DFT results

* α-diplatinum silicide: PBEsol average volume per atom 15.3 A^3/atom [experiment: volume 15.49 Å³/atom (diffraction)]
* Cr₃V₂Ti₃ [Immm]: r2SCAN average volume per atom 13.8 A^3/atom
* HfTa2N [Cmc21]: r2SCAN average volume per atom 15.4 A^3/atom
* Pb₃CdS₃Se [R3m]: SevenNet-l3i5 (machine-learned potential) average volume per atom 26.1 A^3/atom
* Al₆ScBP₈ [P3m1]: PBEsol average volume per atom 19.9 A^3/atom
* NaLiHfF6 [P312]: PBEsol average volume per atom 12.3 A^3/atom
* Sr3In2O6 [I4/mmm]: MACE-MPA-0 (machine-learned potential) average volume per atom 16.4 A^3/atom
* beta-tellurium trioxide: r2SCAN average volume per atom 11.5 A^3/atom [experiment: volume 11.27 Å³/atom (diffraction)]